Simulation summary

Al2InN3 (No. 36) by r2SCAN => V/N 11.9 Å³/atom
Ruddlesden–Popper Ba3O7Sn2 by r2SCAN => V/N 15.5 Å³/atom
AlCNSi (No. 156) by r2SCAN => V/N 10.4 Å³/atom
Ba2O3Sr (No. 164) by r2SCAN => V/N 19.9 Å³/atom
double perovskite Ba2MoNiO6 by r2SCAN+U => V/N 13.1 Å³/atom; vs measured: volume = 13.03 Å³/atom (diffraction)
Al3Mn (No. 139), non-spin-polarized by r2SCAN => V/N 13.5 Å³/atom
tricopper silicide (Cu3Si) (No. 194) by r2SCAN => V/N 11.6 Å³/atom
Ir3Zr5 (No. 193) by r2SCAN => V/N 19.3 Å³/atom; vs measured: Ir3Zr5 (P6122): volume = 20.09 Å³/atom (diffraction)
Fe3Co2Ga3 (R3m) by r2SCAN => V/N 12.1 Å³/atom
GeMnPd (No. 189) by r2SCAN => V/N 15.4 Å³/atom; vs measured: volume = 15.17 Å³/atom (diffraction)
Hf5Sn4 (No. 193) by r2SCAN => V/N 21.6 Å³/atom
rock-salt NbC (Fm-3m) by r2SCAN => V/N 11.3 Å³/atom; vs measured: volume = 11.16 Å³/atom (diffraction)
B2Ir5Mg2Si (No. 127) by r2SCAN => V/N 12.6 Å³/atom; vs measured: volume = 12.56 Å³/atom (diffraction)
Hf4N3 (No. 166) by r2SCAN => V/N 13.2 Å³/atom
brannerite-type cadmium metavanadate by r2SCAN => V/N 11.9 Å³/atom; vs measured: volume = 12.01 Å³/atom (diffraction)
B2 GaRh by r2SCAN => V/N 13.5 Å³/atom; vs measured: volume = 13.55 Å³/atom (diffraction)